First-principles data

DFT (LDA) run on In2GaAlN4 (Pc, #7), under biaxial strain of +1.6% in the (001) plane, other dimensions fixed finished: calculated bandgap energy = 0.79 eV
PBEsol+SOC run on NbTe2, 2D sheet, isotropic in-plane strain of +2.4% finished: calculated bandgap energy = 0.00 eV
SCAN run on ScInS3 (P3m1, #156) finished: calculated bandgap energy = 1.83 eV
DFT (PBEsol) run on B2 IrAl (Pm-3m) finished: calculated bandgap energy = 0.00 eV
DFT (LDA) run on CuAu-I ordered GaInAs2 (P-4m2), +1% biaxial strain in the (001) plane, other dimensions held finished: calculated bandgap energy = 0.00 eV [observed: Ga0.5In0.5As (alloy): band gap = 0.8 eV (polycrystal, 100 K, direct, n = 5e16 to 2.5e18 cm-3, photoconductivity)]
r²SCAN+D3(BJ) run on GeSi3O8 (P2/m, #10), -1.2% uniaxial deformation along [100] finished: calculated bandgap energy = 4.22 eV
r²SCAN+D3(BJ) run on cubic BP finished: calculated bandgap energy = 1.40 eV [observed: band gap = 2.0 eV (zinc blende)]
GW (G0W0@PBE) run on CdZnS2 (P3m1), +1% biaxial strain in the (0001) plane finished: calculated bandgap energy = 2.29 eV
PBEsol0 run on SnSi2 (P3m1) finished: calculated bandgap energy = 1.12 eV
DFT (PBEsol) run on MgZnSSe (P3m1, #156) finished: calculated bandgap energy = 1.64 eV
HSE06@PBE run on Al2O3 (Pbcn, #60) finished: calculated bandgap energy = 7.43 eV [observed: Al2O3 (α, R-3c): band gap = 8.8 eV (direct)]
rSCAN run on hexagonal close-packed Ta finished: calculated bandgap energy = 0.00 eV [observed: Ta (Im-3m): band gap = 0 eV (a metal, no gap)]
GW (G0W0@PBE) run on ScInN2 (P3m1, #156) finished: calculated bandgap energy = 2.27 eV
DFT (PBE) run on rock-salt NaCl (Fm-3m) finished: calculated bandgap energy = 4.99 eV [observed: band gap = 8.5 eV (NaCl type)]
DFT (PBE) run on VCr2N3 (R32, #155), same cell size and shape as VW2N3 finished: calculated bandgap energy = 0.00 eV
GW (G0W0@PBE) run on 1T-HfSe2 (P-3m1, #164) finished: calculated bandgap energy = 0.91 eV [observed: band gap = 1.1 eV]